According to HSE12, SnAlNaTeSe3 (space group P1) (at 6 GPa) has a calculated electronic band gap of 2.8 eV.
At the r2SCAN+SOC level, In3CuP2S2 (space group P-4m2) shows a volume per atom of 23 Å^3/atom.
At the PET-MAD-S 1.6 (machine-learned potential) level, GaPt2Hf (space group P63/mmc) (on the lattice of TiPt2Ga) (remark: without LO-TO splitting) shows a maximum zone-center phonon frequency (no LO-TO splitting) of 242 1/cm.
At the r²SCAN level, TiWSi3C5 (space group P3m1) (remark: doubtful: the cell's symmetry or starting geometry may have kept it from a lower structure) shows an average nearest-neighbor distance of 1.922 Å, a shortest Ti–neighbor distance in the first coordination shell of 1.980 Å and a longest Ti bond length in the first coordination shell of 2.126 Å.
According to PBEsol, BiIr2Zr2Sb (space group P-4m2) has a CBM effective mass of 0.19 mₑ.
According to HISS, MgSO4 (magnesium sulfate) (space group I-4) (remark: without LO-TO splitting) has a maximum zone-center phonon frequency (no LO-TO splitting) of 1223 1/cm. Measurements on MgSO4 (Pnma) find a highest zone-centre phonon of 1256 cm⁻¹ (powder, Raman spectroscopy).
At the r2SCAN+rVV10 level, Co2ZrP2 (space group P-3m1) (at 1.5 GPa) shows an electronic density of states near the Fermi level (within about 0.2 eV) of 0.801 states/eV per atom.
According to r²SCAN, SiTe2F5 (space group C2/m) has an electronic density of states near the Fermi level (within about 0.2 eV) of 0.193 states/eV per atom.
According to r2SCAN+rVV10, Zr3S4Te2 (space group P-3m1) (-0.5% biaxial strain in the (0001) plane) (remark: without LO-TO splitting) has a maximum zone-center phonon frequency (no LO-TO splitting) of 326 1/cm.
According to r²SCAN, NbTaLi2O4 (space group P-3m1) (2 + 2 superlattice) has a calculated electronic band gap of 1.6 eV.
According to PBEsol, RbF2 (space group I4/mmm) (+1% uniaxial strain along [100]) (remark: without LO-TO splitting) has a maximum zone-center phonon frequency (no LO-TO splitting) of 424 1/cm.
According to HSE06, ZrTiS4 (space group Imma) has a calculated electronic band gap of 0.5 eV.